DFT results

HSE predicts that BeCu2SiTe4 (space group I-42m) has a theoretical energy band gap of 0.8 eV.
HSE gives orthorhombic ZnSb (space group Pbca) a theoretical energy band gap of 0.6 eV. In the lab, it shows a band gap of 0.5 eV.
r²SCAN gives PaYO4 (space group P4/mmm) a theoretical energy band gap of 2.8 eV.
HSE predicts that RbSnSb (space group P63mc) has a theoretical energy band gap of 0.7 eV.
r²SCAN+rVV10 gives Ca3As2 (space group R-3c) a theoretical energy band gap of 1.7 eV.
DD-RSH-CAM with spin-orbit coupling gives gamma-InSe a theoretical energy band gap of 1.4 eV. Measurements on it find a band gap of 1.29 eV (γ).
r²SCAN predicts that PdBaF4 (space group Cmc2_1) has a theoretical energy band gap of 2.1 eV.
HSE predicts that CuNa3SeCl2 (space group R-3m) has a theoretical energy band gap of 1.6 eV.
HSE predicts that Ag3CsSe2 (space group C2/m) has a theoretical energy band gap of 1.0 eV.
r²SCAN gives LuNi3B2 (space group P6/mmm) a theoretical energy band gap of 0.0 eV.
HSE predicts that Cu3YS3 (space group R-3) has a theoretical energy band gap of 2.4 eV. Measurements on Cu3YS3 (trigonal, P-3) find a band gap of 1.78 eV (conductivity).
r²SCAN gives Mn3Rb2Se4 (space group C222) a theoretical energy band gap of 1.9 eV.
HSEsol predicts that In3NaTe4 (space group I422) has a theoretical energy band gap of 1.5 eV.
HSE predicts that ScIrF6 (space group Fm-3m) has a theoretical energy band gap of 4.1 eV.
GGA-PBEsol predicts that ThCr3Cs2O12 (space group R32) has a theoretical energy band gap of 2.8 eV.
r²SCAN gives EuH2B2O3 (space group P6_3cm) a theoretical energy band gap of 1.6 eV.